GW (G₀W₀@PBE) run on SnSiGe2O8 [P-1] finished: calculated direct band gap = 3.951 eV
AM05 run on VTaCSi [R3m], +2.4% biaxial strain in the (0001) plane finished: density of electronic states g(E) within roughly 0.2 eV on either side of the Fermi level = 0.824 states/eV per atom, average Fermi velocity = 3.698 10⁵ m/s, strain energy E_s = 10.91 meV atom⁻¹, mean in-plane stress (negative in compression) = 5.703 GPa
PBEsol run on WMo₃Si₈ [C2/m], under biaxial strain of -1.6% in the (001) plane finished: average volume per atom = 13.0 Å3/atom
MACE-MPA-0 (machine-learned potential) run on SrHgPBr [Pmm2] finished: formation enthalpy = -0.93 eV per atom
PBE run on TaSiC₂ [P6₃mc] finished: formation enthalpy = 0.00 eV per atom
r2SCAN run on stannite Cu₂HgSnSe₄ [I-42m], +3% uniaxial deformation along [001] finished: average Poisson strain = -1.177 %
r2SCAN run on TaNb₄C₅ [P-6m2], at the lattice parameters of TaNb₄N₅ finished: density of electronic states g(E) within roughly 0.2 eV on either side of the Fermi level = 0.704 states/eV per atom
MACE-MPA-0 (machine-learned potential) run on GdSeS [P4/nmm], +3.38% shear strain between [100] and [001] finished: strain energy E_s = 2.908 meV atom⁻¹, stress in shear = 1.266 GPa
LDA run on B4N3P [Pmm2] (remark: doubtful: the gap is so narrow that the bands may be inverted) finished: reciprocal of the direction-averaged inverse hole effective mass = 0.441 m_0
r²SCAN+rVV10 run on Re₂O₄Cl₅ [P1] finished: maximum spin magnetic moment on a single atom = 0.782 μ_B
AM05 run on iron dichloride (FeCl₂) [P4₂/mnm] (remark: not the ground state) finished: net spin moment = 1.33 Bohr magnetons per atom; vs measured: FeCl2 (R-3m): saturation moment per atom 1.467 μB (single crystal, in a saturating field, 4.2 K, saturation magnetisation above the metamagnetic transition)
AM05 run on AlGe2TaO6 [Fm-3m] finished: average volume per atom = 11.2 Å3/atom
PBEsol run on matlockite-type BaFI [P4/nmm], -2.25% uniaxial strain along [110] (remark: doubtful: it relaxed to a cell whose proportions differ from the given one's by over 8%) finished: average volume per atom = 27.6 Å3/atom; vs measured: unstrained BaFI (P4/nmm): volume 28.74 Å³/atom (diffraction)
PBE run on RhCo [R-3m] finished: average volume per atom = 12.8 Å3/atom
SevenNet-l3i5+D3(BJ) (machine-learned potential) run on Sc₅YN₆ [P2/m] finished: bulk modulus B_0 = 198 GPa
Stillinger-Weber (force field) run on CdZnSSe [Pmm2], +3.6% uniaxial strain along [010] finished: average volume per atom = 24.2 Å3/atom
SevenNet-l3i5 (machine-learned potential) run on rhombohedral cesium trichlorogermanate [R3m], +0.75% uniaxial deformation along [1-100] finished: average volume per atom = 34.9 Å3/atom
rigid-ion Morse (force field) run on SrCu2O2 [I41/amd] (remark: doubtful: it relaxed to a cell whose proportions differ from the given one's by over 8%) finished: average volume per atom = 13.7 Å3/atom
PBEsol run on ZrO2 [P42/nmc], at 6 GPa finished: average volume per atom = 10.8 Å3/atom; vs measured: ZrO2 (P42/nmc) at ambient pressure: volume 11.16 Å³/atom (diffraction)
vdW-DF-cx run on kesterite-type copper zinc tin sulphide finished: average volume per atom = 19.9 Å3/atom; vs measured: volume 20.02 Å³/atom (293 K, diffraction)
revPBE run on IrCu₃N [Pm-3m] finished: density of electronic states g(E) within roughly 0.2 eV on either side of the Fermi level = 0.809 states/eV per atom
PBE run on Zr3AlN [Cmcm], -0.5% biaxial strain in the (001) plane finished: average volume per atom = 17.5 Å3/atom
PET-MAD-S 1.6+D3(BJ) (machine-learned potential) run on barium monosulfide (BaS) [P6₃/mmc], initial structure: wurtzite finished: formation enthalpy = -2.39 eV per atom; vs measured: BaS (Fm-3m): formation enthalpy -465 kJ/mol (293 K)
r2SCAN run on AgCu2Au [P3m1], +2.4% biaxial strain in the (10-10) plane, other dimensions held finished: density of electronic states g(E) within roughly 0.2 eV on either side of the Fermi level = 0.279 states/eV per atom, average Fermi velocity = 11.73 10⁵ m/s
vdW-DF run on CoFe [Cmmm], -0.5% uniaxial deformation along [001] finished: density of electronic states g(E) within roughly 0.2 eV on either side of the Fermi level = 0.855 states/eV per atom, average Fermi velocity = 3.581 10⁵ m/s, spin polarization ratio near the Fermi energy = -66.89 %, maximum spin magnetic moment on a single atom = 2.567 μ_B; vs measured: unstrained CoFe (Pm-3m): ordered moment 2.8 μB (for Fe, ordered alloy, approximate, neutron diffraction and magnetization)
PBE run on delafossite copper aluminum dioxide [R-3m] finished: average volume per atom = 10.3 Å3/atom; vs measured: volume 10.04 Å³/atom (diffraction)
PBE run on h-LuFeO₃ [P6₃cm] finished: net spin moment = 0.83 Bohr magnetons per atom; vs measured: LuFeO3 (orthoferrite, Pnma): saturation moment per atom 0.0108 μB (in a saturating field, weak ferromagnetic moment of canted antiferromagnet)
PBE run on LaTiPt₂ [Fm-3m] (remark: not the ground state) finished: crystal density = 11.63 g/cm³, average distance from each atom to its closest neighbor = 2.991 Å, unit-cell parameter a = 6.907 Å, average distance from the La site to its 8 nearest neighbors = 2.991 Å
PET-MAD-S 1.6 (machine-learned potential) run on Si₃C₂Ge [P3m1] (remark: without LO-TO splitting) finished: top zone-centre optical mode = 801 cm^-1
MACE-MPA-0 (machine-learned potential) run on Co₅Pd₃SiGe₃ [P3m1] finished: formation enthalpy = -0.24 eV per atom
PBEsol run on TiSi3O8 [Cmmm] finished: total (electronic + ionic) dielectric constant = 22.7
r2SCAN run on RuPd₂Ir₃Si₃ [Amm2] finished: formation enthalpy = -0.48 eV per atom